At the PBEsol+SOC level, MnK2I6 in Fm-3m, #225 shows a magnetization M of 0.35 μB/atom.
According to DFT-HSE06, Co2Al in Fd-3m, #227 has a magnetization M of 1.17 μB/atom.
According to TPSSh, MnMgSe2 in P-4m2, #115 (external pressure of 1.5 GPa) has a magnetization M of 1.25 μB/atom.
At the DFT-r2SCAN level, Bi2Cu4CoNi5 in Cm, #8 (remark: doubtful: it relaxed to a cell whose proportions differ from the given one's by over 8%) shows a magnetization M of 0.26 μB/atom.
According to DFT-HSE06, double perovskite RuLuBa2O6 (input structure in space group R-3) (remark: not the ground state) has a magnetization M of 0.30 μB/atom.
At the DFT (LDA) level, Co2Mg in Fd-3m, #227 (noncollinear tetrahedral spin configuration) shows a magnetization M of 0.00 μB/atom.
At the HSE12 level, VHf2TiO8 in C222, #21 shows a magnetization M of 0.08 μB/atom.
At the AM05 level, Ni3Co2 in C2/m, #12 shows a magnetization M of 1.03 μB/atom.
At the PBEsol+SOC level, Ni5Pt4Mn in P4/m, #83 (remark: doubtful) shows a magnetization M of 0.65 μB/atom.
At the AM05 level, Pd3FeB4 in Pmm2, #25 (parallel spin configuration) shows a magnetization M of 0.15 μB/atom.
At the MS-B86bl level, TiIn2RbCl6 in R3, #146 (-1.5% isotropic strain within the (0001) plane) shows a magnetization M of 0.10 μB/atom.
According to DFT-HSE06, MoAg2Br6 in R-3, #148 (uniaxial [11-20] strain of +1%) has a magnetization M of 0.22 μB/atom.
At the DFT-PBEsol level, SmSF in R-3m shows a magnetization M of 1.67 μB/atom.
According to AM05, Ni7Ge in Pmm2 has a magnetization M of 0.26 μB/atom.
According to DFT-HSE06, CrVW3N5 in R3m, #160 (external pressure of 1.5 GPa) (remark: not the ground state) has a magnetization M of 0.49 μB/atom.
At the DD-PBE0 level, CrCdKBr6 in P312, #149 (-0.5% isotropic strain within the (0001) plane) shows a magnetization M of 0.33 μB/atom.
According to DFT-PBEsol, CoBa2B2O6 in R-3m, #166 (+3.6% isotropic strain within the (0001) plane) has a magnetization M of 0.27 μB/atom.
According to DFT-r2SCAN, ZnNi6Mn in P-6m2, #187 (-3.6% [1-100] uniaxial strain, lateral dimensions fixed) has a magnetization M of 0.86 μB/atom.
At the DFT-r2SCAN level, Co3Ru7Mo2 in Pm, #6 (under +4.5% shear between [100] and [010]) shows a magnetization M of 0.27 μB/atom.
According to DFT-PBEsol, CoPt in R-3m (at 10 GPa) has a magnetization M of 1.03 μB/atom. Measurements on CoPt (P4/mmm) at ambient pressure find a net moment of 1.2 μB/atom.
According to r²SCAN-L, CoRh3 in P63/mmc, #194 has a magnetization M of 0.89 μB/atom.
According to DFT-HSE06, SnVS2Se2 in C2/m, #12 has a magnetization M of 0.17 μB/atom.
According to DFT (LDA), VZrS2Se2 in P-3m1, #164 has a magnetization M of 0.15 μB/atom.
According to PBEsol+SOC, Sn3ZnPt4Ce2 in P-4m2, #115 has a magnetization M of 0.15 μB/atom.